Calculated properties

InBi (Fm-3m) by PET-OMAD-S (machine-learned potential) → atomic volume 29.7 Å³ per atom; vs lab value: InBi (P4/nmm): volume = 29.88 Å³/atom (diffraction)
Mg4S2I3Br (Cm) by PET-OMat-S+D3(BJ) (machine-learned potential) → E_f -1.48 eV per atom
trigonal PbRh2S6 (P-31m) by SevenNet-l3i5 (machine-learned potential) (remark: doubtful: it relaxed to a cell whose proportions differ from the given one's by over 8%) → E_f -0.21 eV per atom
tetragonal CsTl2TaSe4 (I-42m) by PET-OMat-S (machine-learned potential) → E_f -0.80 eV per atom